Simulation summary

| Formula | Space group | System | Method | Remark | Result | lab value |
|---|---|---|---|---|---|---|
| TiMoN2 | R-3m | - | r²SCAN | - | volume 9.7 Å³/atom | - |
| ScNi2Si | P6_3/mmc | - | r²SCAN | - | logarithmic mean energy of the phonons that couple in r2SCAN 23.4 meV; product of λ and the phonons' mean square energy in r2SCAN 203 meV² | - |
| (10-1) ordered ZnSnAs1.5P0.5 surface | C2 | - | r2SCAN+rVV10 | - | surface energy 0.94 J/m2 | - |
| CoGa2 | P4/mmm | - | r²SCAN | - | contrast of the reflectance between polarisations at 555 nm 7 points | - |
| GaGe2Si4As | I-42m | - | r²SCAN | - | bulk modulus 80 GPa | - |
| ordered CdSn0.5Si0.5As2 | I-4 | wavelength: 850, thickness: 800, diameter: 10, bias: 2.8, gap: HSE06, bands: hse06 | AMSET (on HSE06's bands) | - | mobility of electrons in the photodiode 3734.9 cm²/(V s); mobility of holes in the photodiode 193.5 cm²/(V s) | - |
| RbBaTiTaO6 | P3m1 | - | r²SCAN | - | volume 13.8 Å³/atom | - |
| MgZr2Ge2B2O12 | R-3 | temperature: 300 | Boltzmann equation in PET-MAD, on a structure that the potential relaxed and DFT didn't | - | share of the lattice thermal conductivity that is tunnelling between modes at 300 K by the Boltzmann equation in a learned potential 5.83 %; share of the heat-carrying phonons' scattering that is by four-phonon collisions at 300 K by the Boltzmann equation in a learned potential 2.6 %; free path beyond which half of the heat is carried at 300 K by the Boltzmann equation in a learned potential 28.1 nm; lattice thermal conductivity along a at 300 K by the Boltzmann equation in a learned potential 9.30 W/(m K); lattice thermal conductivity along b at 300 K by the Boltzmann equation in a learned potential 9.30 W/(m K); lattice thermal conductivity along c at 300 K by the Boltzmann equation in a learned potential 3.75 W/(m K) | - |
| Zn2CoMn9N12 | P-3m1 | - | r²SCAN | - | bulk modulus 225 GPa | - |
| (302) ScAlTiO5 surface | Amm2 | - | r²SCAN | - | surface energy 1.15 J/m2 | - |
| (100) NF3 surface | I-43m | - | r2SCAN+rVV10 | - | surface energy 0.05 J/m2 | - |
| chalcopyrite ZnSiAs2 | - | - | r2SCANh | without LO-TO splitting | highest zone-center phonon frequency 404 cm-1 | - |
| ordered Sn0.5Ge0.5O2 | I4_1md | temperature: 300, mass of: Ge, mass: 118.7 | Boltzmann equation in the hybrid HSE06, with Ge's mass set to 118.7 | - | mean lattice thermal conductivity at 300 K by the Boltzmann equation in HSE06, with one element's mass changed 18.56 W/(m K); lattice thermal conductivity in its best direction at 300 K by the Boltzmann equation in HSE06, with one element's mass changed 27.14 W/(m K); lattice thermal conductivity in its worst direction at 300 K by the Boltzmann equation in HSE06, with one element's mass changed 14.28 W/(m K); ratio of the best direction's lattice thermal conductivity to the worst's at 300 K by the Boltzmann equation in HSE06, with one element's mass changed 1.90; mean lattice thermal conductivity with one isotope of each element at 300 K by the Boltzmann equation in HSE06, with one element's mass changed 19.28 W/(m K); mean width of the phonons, as a share of their frequency, at 300 K by the Boltzmann equation in HSE06, with one element's mass changed 1.22 % | - |
| MgZnSn3O8 | P63mc | - | HSE | - | calculated least direct gap 3.73 eV; density 6.06 g/cm³; energy above competing phases 64 meV/atom | - |
| Rb2KCd7TlIn3Sb13 | Cm | temperature: 300 | r2SCAN+rVV10 | - | lattice thermal conductivity in its best direction at 300 K by the Boltzmann equation in r2SCAN 0.33 W/(m K); mean lattice thermal conductivity with one isotope of each element at 300 K by the Boltzmann equation in r2SCAN 0.31 W/(m K); share of the heat-carrying phonons' scattering that is by four-phonon collisions at 300 K by the Boltzmann equation in r2SCAN 21.0 %; free path beyond which half of the heat is carried at 300 K by the Boltzmann equation in r2SCAN 4.7 nm; lattice thermal conductivity along a at 300 K by the Boltzmann equation in r2SCAN 0.30 W/(m K); lattice thermal conductivity along b at 300 K by the Boltzmann equation in r2SCAN 0.33 W/(m K) | - |
| Ti9Ge4Si3 | I-42m | - | GGA-PBEsol | - | net magnetic moment 0.00 μB/atom | - |
| Lu2Sc2SiBiTe2 | C2/m | - | r²SCAN | - | shear modulus 42 GPa; Young's modulus 104 GPa | - |
| CoS | F-43m | temperature: 300 | Boltzmann equation in r2SCAN | - | mean width of the phonons, as a share of their frequency, at 300 K by the Boltzmann equation in r2SCAN 0.80 %; share of the lattice thermal conductivity that is tunnelling between modes at 300 K by the Boltzmann equation in r2SCAN 0.00 % | - |
| huttonite (ThSiO4) | - | - | r²SCAN | - | formation energy -3.61 eV/atom | formation enthalpy = -2111 kJ/mol, or -3.646 eV per atom (by oxide melt solution calorimetry) |
| Co3RuB5 | P-1 | gap: HSE06, wavelength: 248, period: 100, width: 30, height: 150 | Meep, on r2SCAN | - | wire-grid extinction ratio at 248 nm 39.4 dB; wire-grid transmittance at 248 nm 43 % | - |
| Y4AsTe3 | Pm-3m | - | r²SCAN | - | contrast of the reflectance between polarisations at 555 nm 0 points | - |
| CuInSe2 | P-4m2 | - | r²SCAN | - | shear modulus 23 GPa; Young's modulus 62 GPa | CuInSe2 (I-42d): shear modulus = 21.81 GPa (polycrystal, 295 K, from pulse-echo speeds of sound), Young's modulus = 58.94 GPa (polycrystal, 295 K, from pulse-echo speeds of sound) |
| Zn2SnSb2I2 | P-4m2 | - | HSE | - | calculated least direct gap 1.23 eV | - |
| Ga5Se6 | P-3 | - | HSE | - | calculated band gap 1.22 eV | - |